Task: estimate the HSE06@PBE result for Si2N2O (space group Cmc21) (-1.2% biaxial strain in the (001) plane).
Answer: theoretical smallest direct gap 6.700 eV

Q: What does PBE+D3(BJ) give for WMo$_{3}$Se$_{8}$ (space group P$\bar{6}$m2, no. 187)?
A: The theoretical smallest direct gap is 1.366 eV.

Q: What does HSE give for SnSSe (space group P$\bar{3}$m1, no. 164)?
A: The theoretical smallest direct gap is 1.745 eV.

Task: estimate the r²SCAN result for alpha-Si3N4 (space group P31c) (-1% biaxial strain in the (11-20) plane).
Answer: theoretical smallest direct gap 5.254 eV
Experiment gives unstrained Si3N4 (P31c) an optical gap of 5.6 eV (powder, diffuse reflectance edge).